## platinum disulphide (PtS₂), ultrathin sheet, two layers, turned 180°, S over a deeper S
PBE results
remark: doubtful
electron affinity χ: 4.67 eV

## PtZrGe (F4̄3m)
PET-OMat-S (machine-learned potential) results
cell volume per atom: 19.9 Å3/atom
expt.: PtZrGe (Pnma): volume 16.91 Å³/atom (295 K, diffraction)

## strontium digallide (SrGa₂) (I4₁/amd)
r²SCAN+rVV10 results
remark: doubtful: it includes the strain energy of another functional's geometry
E_form: -0.56 eV/atom

## AlInGa2N2As2 (Pm), 1 + 1 superlattice
WC results
density of states N(E) averaged over approximately EF ± 0.4 eV: 0.113 states/eV per atom